According to PBEsol, P_S (site 4 of 4) in weissbergite (TlSbS2) (substitution level 1/16) has a theoretical widest gap near the Fermi level of 0.532 eV and a theoretical gap between filled and empty levels of 0.000 eV. In experiments on undoped TlSbS2 (P-1), the band gap is 1.42 eV (thermal gap, conductivity vs temperature).

According to HSE06, Ta substituting for Mo (site 1 of 2) in α-NiMoO4 in C2/m (1 in 4) has a theoretical widest gap near the Fermi level of 2.943 eV, a theoretical gap between filled and empty levels of 0.000 eV, a net spin moment of the cell of 7 μB and a largest spin moment on one atom of 1.706 μB. In the lab, undoped NiMoO4 (C2/m) shows a band gap of 2.2 eV.

According to HISS, Ca3VN3 in Cmcm, No. 63 has a theoretical widest gap near the Fermi level of 2.383 eV and a theoretical gap between filled and empty levels of 2.383 eV.

According to r2SCAN, neutral V_Cd in Cs2CdS2 in Ibam, No. 72 (supercell size: 50 atoms) has a theoretical widest gap near the Fermi level of 2.836 eV and a theoretical gap between filled and empty levels of 0.000 eV.

According to DD-RSH-CAM, neutral V_Se (site 3 of 5) in Cd3Zn3SSe5 in P3m1, No. 156 (supercell size: 36 atoms) (remark: doubtful) has a theoretical widest gap near the Fermi level of 2.074 eV.

According to r2SCAN, Sn_In (site 3 of 3) in In3GaP4 in I2_12_12_1, No. 24 (substitution level 1/12) has a theoretical widest gap near the Fermi level of 1.003 eV and a theoretical gap between filled and empty levels of 0.000 eV. Experiment gives In0.75Ga0.25P (P63mc) a band gap of 1.6 eV (nanostructure, 10 K, photoluminescence assigned to band-to-band emission).

At the HSE06 level, neutral v_P in tavorite VPO4F (supercell size: 28 atoms) shows a theoretical widest gap near the Fermi level of 2.426 eV, a theoretical gap between filled and empty levels of 0.000 eV, a net spin moment of the cell of 1 μB and a largest spin moment on one atom of 0.197 μB.

According to PBEsol, a neutral S vacancy (site 6 of 6) in MgCd4HgS6 in Cm (36-atom cell) has a theoretical widest gap near the Fermi level of 1.514 eV and a theoretical gap between filled and empty levels of 1.514 eV.